{"formula": "Ca(ClO2)2", "sg": "C2, No. 5", "xc": "r²SCAN", "V/N [A^3/atom]": 17, "experiment": "Ca(ClO2)2 (Ccce): volume 14.84 Å³/atom (293 K, diffraction)"}